ZnCo2O4 (zinc cobalt oxide) (space group I4_1/amd), Cd dopant on a Co site (Cd_Co), 1 in 8
functional: hybrid DFT (HSE06)
calculated widest gap near the Fermi level: 2.170 eV
calculated gap between filled and empty levels: 0.269 eV
net spin moment of the cell: 1 μB
largest spin moment on one atom: 0.156 μB
measured: ZnCo2O4 (Fd-3m): band gap 1.3 eV (film, x-ray photoemission and absorption with optical spectroscopy)

NaLiMnBr4 (sodium lithium manganese bromide) (space group I-4)
functional: hybrid DFT (HSE06)
elastic constant C33: 9.37 GPa
elastic constant C44: 4.52 GPa
largest spin moment on one atom: 4.569 μB
Poisson's ratio (Hill average): 0.342
longitudinal speed of sound in a polycrystal: 2.054 km/s
transverse speed of sound in a polycrystal: 1.008 km/s

Hf3Si2 (hafnium silicide) (space group P4/mbm), Li dopant on a Si site (Li_Si), 1 in 12
functional: vdW-DF2
density of states within about 0.4 eV of the Fermi level: 0.757 states/eV per atom

Nb2Sn3S10 (niobium tin sulfide) (space group C2/m), nanosheet, 2 layers
functional: TASK
ionization potential: 5.82 eV

AlGa7AsSb7 (space group R3m), neutral Al-on-Ga antisite (Al_Ga) (site 2 of 7), 48-atom cell
functional: DFT (r2SCAN)
mean outward shift of the defect site's first shell of neighbours: 0.012 Å
largest shift of a host atom: 0.015 Å

Hf2ZrV2Se10 (hafnium zirconium vanadium selenide) (space group C2/m)
functional: rVV10
remark: without LO-TO splitting
highest zone-center phonon: 245 cm-1

NbVMo3 intermetallic (space group Cmcm), (010) slab, 15.6 Å film
functional: SG4
remark: doubtful: it includes the strain energy of another functional's geometry
surface energy: 3.37 J/m2

Ge7Si2C3 (space group Cm), neutral missing Si atom (v_Si) (site 2 of 2), 36-atom cell, from the pure elements
functional: hybrid DFT (HSE06)
remark: doubtful: it includes the strain energy of another functional's geometry
formation energy: 1.80 eV

Mo2TiSiC4 (space group P3m1)
functional: PET-OMAD-S (machine-learned potential)
remark: doubtful: it relaxed to a cell whose proportions differ from the given one's by over 8%
lowest optical phonon at the zone centre (negative if imaginary): 67.04 cm⁻¹

Ag2BeGeSe4 (space group I-4), S dopant on a Se site (S_Se), 1 in 16
functional: r²SCAN+D3(BJ)
substitution energy: -0.35 eV

La2ScTaO7 (lanthanum scandium tantalum oxide) (space group Imma), Sn dopant on a Sc site (Sn_Sc), 1 in 4
functional: SevenNet-l3i5 (machine-learned potential)
substitution energy: 5.55 eV

EuCdSn intermetallic (space group P6_3mc), (10-10) slab, 16.9 Å film
functional: DFT (r2SCAN)
remark: doubtful
density of states within about 0.2 eV of the Fermi level: 1.929 states/eV per atom

Mg2Cd3Te5 (space group Imm2)
functional: HISS
calculated band gap: 2.49 eV
measured: Cd0.6Mg0.4Te (alloy, F-43m): band gap 2.35 eV (film, 5 K)

Pt5NiGe3 (platinum nickel germanide) (space group Amm2), (010) slab, 17.3 Å film
functional: r²SCAN+rVV10
surface energy: 1.64 J/m2

Rh2NiZn3 intermetallic (space group P-3m1), (10-10) slab, 10.8 Å film
functional: BEEF-vdW
density of states within about 0.2 eV of the Fermi level: 0.703 states/eV per atom

Ta4WCr (space group P4/mmm), (110) surface, 9.0 Å film
functional: hybrid DFT (HSE06)
calculated band gap: 0.00 eV

Pb2GeBr6 (space group P-31m), nanosheet, 4 layers
functional: hybrid DFT (HSE06)
electron effective mass: 0.34 m_e

MgZn3O4 (magnesium zinc oxide) (space group P2_1/m), (010) slab, 6.0 Å film
functional: DFT-PBEsol
remark: doubtful: the cell isn't fully relaxed
surface energy: 1.68 J/m2

Ti5Te4 (titanium telluride) (space group I4/m), (101) slab, 10.3 Å film
functional: hybrid DFT (HSE06)
calculated band gap: 0.00 eV

ZnPt17Si9 (zinc platinum silicide) (space group Cm)
functional: DFT-PBEsol
lattice constant a: 9.554 Å
lattice constant b: 11.37 Å
lattice constant c: 7.368 Å

tetragonal SrTiO3 (space group I4/mcm)
functional: DSH
calculated widest gap near the Fermi level: 4.377 eV
calculated gap between filled and empty levels: 4.377 eV
measured: band gap 3.26 eV (perovskite, single crystal, 3 K, optical absorption)

MgScGa6 intermetallic (space group P4/mmm), Pb dopant on a Ga site (Pb_Ga) (site 1 of 2), 1 in 24
functional: DFT (r2SCAN)
lattice constant a: 5.908 Å
lattice constant c: 4.078 Å
mean distance from the doped site to its 12 nearest neighbours: 3.047 Å
change in volume per atom: 3.021 %

ZrCd intermetallic (space group P4/nmm), (110) slab, 8.7 Å film
functional: r²SCAN+rVV10
density of states within about 0.2 eV of the Fermi level: 0.804 states/eV per atom

Zn4Cd2S5Se (space group Pm), Al dopant on a Cd site (Al_Cd) (next to 3 S and 1 Se), 1 in 4
functional: DFT (LDA)
remark: doubtful: it includes the strain energy of another functional's geometry
substitution energy: 0.23 eV

Zr3MnAl3Si2 (space group P-62m), neutral Mn-on-Si antisite, 27-atom cell
functional: DFT (r2SCAN)
mean outward shift of the defect site's first shell of neighbours: -0.089 Å
largest shift of a host atom: 0.128 Å

Hf2NiP (hafnium nickel phosphide) (space group P-1), As dopant on a P site (As_P), 1 in 8
functional: DFT-PBEsol
substitution energy: 0.84 eV

K2Te3 (space group Pnma), Ba substituting for K, 1 in 16
functional: DFT-PBEsol
substitution energy: -1.40 eV

Li2PtBr6 (lithium platinum bromide) (space group P-31m), nanosheet, 3 layers
functional: HSE06+D3
mean distance to the nearest neighbour: 2.518 Å
height between the outermost atoms: 15.66 Å
mean spacing of the layers: 6.389 Å

Cs2PoAt6 (space group Fm-3m), Al dopant on a Po site (Al_Po), 1 in 4
functional: DFT (r2SCAN)
lattice constant a: 12.16 Å
mean distance from the doped site to its 6 nearest neighbours: 2.885 Å
change in volume per atom: -2.625 %

W2Sb3 (space group C2/m)
functional: DFT-PBEsol
formation energy: 0.22 eV/atom

Sn2Si7C (space group R3m), neutral C-on-Si antisite (C_Si) (site 5 of 7), 40-atom cell
functional: DFT-PBEsol
density of states within about 0.4 eV of the Fermi level: 0.136 states/eV per atom

Au5Ag6Ga intermetallic, slab model of the (001) surface, about 12 Å thick ({110} on the underlying tetragonal axes), with Cd for the outermost Ag
functional: hybrid DFT (HSE06)
remark: doubtful
work function: 4.23 eV